First-principles data

According to PBE, SiGeO4 (space group P1, No. 1) has a calculated smallest direct gap of 4.484 eV.
At the r2SCAN level, HfSn2GeO8 (space group Cmm2, No. 35) shows a calculated smallest direct gap of 2.763 eV.
Experiment gives CeO2 (Fm-3m) a smallest direct gap of 3.27 eV (cubic fluorite, powder, UV-vis absorption). According to HSE06, ceria (CeO2) (space group Fm-3m, No. 225) has a calculated smallest direct gap of 3.605 eV.
According to HSE06@PBE, Al2TaNbN4O2 (space group P1, No. 1) has a calculated smallest direct gap of 4.382 eV.